DFT results

Janus SnSSe in No. 156, 2D slab, 4 layers; SCAN; theoretical band gap 0.62 eV [lab value: SnSSe (alloy, P-3m1): band gap 1.59 eV (nanostructure, diffuse reflectance)]
InN in No. 216; HSE06 hybrid DFT; theoretical band gap 0.48 eV [lab value: band gap 0.61 eV (zincblende, direct)]
CsCNO (100) in No. 62, 11.7 Å film; HSE06@PBE; electron affinity 1.13 eV
rocksalt PbTe in No. 225, In substituting for Pb (In_Pb), 1 in 16; mBJ (remark: doubtful); net spin moment of the cell 0.500 μB; largest spin moment on one atom 0.117 μB
ordered InP0.6As0.4 (100) in No. 119, 6.4 Å film; WC (remark: doubtful: it includes the strain energy of another functional's geometry); surface energy 0.68 J/m²
ordered K0.5Na0.5I in No. 166, neutral vacant K site (Va_K), 28-atom cell, from the pure elements; SevenNet-l3i5+D3(BJ) (machine-learned potential); formation energy 2.78 eV
Na2LiRh3O6 (010) in No. 12, 9.4 Å film; r2SCAN0; electron affinity 2.47 eV
ordered In0.5Ga0.5N (11-20) in No. 156, 5.0 Å film; HSE06@PBE; electron affinity 4.49 eV
Ir2Cu in No. 140; PET-OMAD-S (machine-learned potential); volume 13.4 Å³ per atom
MgCdCaO3 in No. 12; DFT (PBEsol); mean electronic relative permittivity 3.953; long-wavelength refractive index (mean over directions) 1.988
2H-SnS2 in No. 164, 2D slab, 4 layers; PBE+D3(BJ); theoretical smallest direct gap 1.683 eV [lab value: bulk SnS2 (CdI2 type (C6), P-3m1): smallest direct gap 2.88 eV (direct transition, optical absorption)]
Pb3SnO4 in No. 25, 2D slab, 1 layer; HSE06@PBE; theoretical smallest direct gap 3.359 eV
HfO2 in P42/nmc, (100) surface, 8.9 Å film; revPBE; theoretical smallest direct gap 3.275 eV [lab value: bulk HfO2 (monoclinic, P21/c): smallest direct gap 5.61 eV (powder, 300 K, diffuse reflectance)]
MgCd2S2Se in Cm, under -2.4% of biaxial strain in the (11-20) plane (on the ordered crystal's own axes); DFT (PBEsol); lattice constant a 7.006 Å; lattice constant b 4.249 Å; lattice constant c 9.888 Å
Cu3TaSe3S in No. 160; DFT-LDA; theoretical band gap 1.64 eV
Te2MoO9 in No. 164; DFT (PBEsol); formation energy -1.19 eV per atom